formula; space group; system; functional; average volume per atom [A^3/atom]; observed
B2 MnV; -; -; DFT (PBEsol); 11.5; volume = 12.19 Å³/atom (diffraction)
tetragonal ordered Ta0.5Nb0.5Se4; P422, tetragonal; (001)-plane biaxial strain: +0.8%; DFT (PBEsol); 22.4; -
orthorhombic Zr2Pb2N3F3; Pmmm, orthorhombic; at 15 GPa; DFT (PBEsol); 13.6; -
pyrite-type OsS2; Pa-3, cubic; -; PET-MAD-S 1.6 (machine-learned potential); 15.0; volume = 14.79 Å³/atom (diffraction)
monoclinic Cd4AsPCl2; Pm, monoclinic; Pm ordering, 46% unlike pairs; PET-OMat-S+D3(BJ) (machine-learned potential); 28.5; -
hexagonal ZnTe; P63mc, hexagonal; -; Stillinger-Weber (force field); 28.4; ZnTe (F-43m): volume = 28.22 Å³/atom (diffraction)
rhombohedral ordered Hf0.5Zr0.5Se2; R-3m, rhombohedral; -; PET-OMat-S (machine-learned potential); 22.3; -
cubic Cu4OS; P-43m, cubic; uniaxial strain ε = -1% along [111]; DFT (PBE); 16.3; -
orthorhombic SnPb2S2Se; Imm2, orthorhombic; (001)-plane biaxial strain: +3%; DFT (PBEsol); 26.8; -
monoclinic ordered In0.8Al0.2Sb; Cm, monoclinic; -; PET-OMAD-S (machine-learned potential); 33.4; -
SrAu5; P6/mmm; +0.75% uniaxial strain along [0001]; DFT-LDA; 20.5; unstrained SrAu5 (P6/mmm): volume = 21.10 Å³/atom (diffraction)
rhombohedral PbSiF6; R-3, rhombohedral; -; DFT (PBEsol); 13.3; -
cubic AuPtNb6; Pm-3, cubic; (001)-plane biaxial strain: -2.4%; DFT (PBE); 17.1; -
trigonal NbTaSe2Te2; P3m1, trigonal; -; PBE+D3(BJ); 23.5; -
CdTiO2S; P4/mmm; -; optB86b-vdW; 14.7; -
wurtzite ZnSe; P63mc, hexagonal; -; Stillinger-Weber (force field); 22.8; volume = 22.39 Å³/atom (diffraction)